Calculated properties

PET-OMat-S (machine-learned potential) predicts that BaAg5 [P6/mmm] (under biaxial strain of -0.8% in the (0001) plane) has a V/N of 23 Å^3/atom. In experiments on unstrained BaAg5 (P6/mmm), the volume is 22.42 Å³/atom (diffraction).

PBE predicts that MgAl2CGe [P3m1] (-1.2% uniaxial strain along [0001]) has a V/N of 16 Å^3/atom.

LDA gives V2CO [R-3m] (external pressure of 3 GPa) a V/N of 9 Å^3/atom.

PET-MAD-S 1.6 (machine-learned potential) predicts that PdAuSn8 [C222] (-0.8% uniaxial strain along [010]) has a V/N of 25 Å^3/atom.

PET-OMAD-S (machine-learned potential) predicts that Mo3InTe3 [P63/m] (under biaxial strain of -1.5% in the (0001) plane) has a V/N of 24 Å^3/atom.

LDA gives In2Ga2SeTe3 [Fmm2] (external pressure of 6 GPa) a V/N of 24 Å^3/atom.

PET-OMat-S (machine-learned potential) gives Nb5N6 [P63/mcm] a V/N of 11 Å^3/atom. Experiment gives Nb5N6 (P63/mcm) a volume of 11.02 Å³/atom (diffraction).

SevenNet-l3i5 (machine-learned potential) predicts that Cu2FeSnSe4 [I-42m] has a V/N of 24 Å^3/atom.

revPBE predicts that hexagonal CuSe has a V/N of 22 Å^3/atom. As measured, CuSe (P63/mmc) has a volume of 19.31 Å³/atom (diffraction).

revPBE gives O3-NaCoO2 [R-3m] (external pressure of 5 GPa) a V/N of 10 Å^3/atom.

GFN1-xTB (tight binding) predicts that AlB3N3P [Cm] has a V/N of 11 Å^3/atom.

GFN1-xTB (tight binding) gives beta-V2N a V/N of 10 Å^3/atom.

PBEsol predicts that PbGe7 [P3m1] (external pressure of 4 GPa) has a V/N of 23 Å^3/atom.

EAM (force field) gives Fe2CoCu [P2/m] (under biaxial strain of +1.2% in the (001) plane) a V/N of 12 Å^3/atom.

PBE predicts that Ta5NbSb2 [P-4m2] (under biaxial strain of -1% in the (001) plane) has a V/N of 18 Å^3/atom.

SevenNet-l3i5 (machine-learned potential) predicts that GeZr2O6 [C222] has a V/N of 23 Å^3/atom.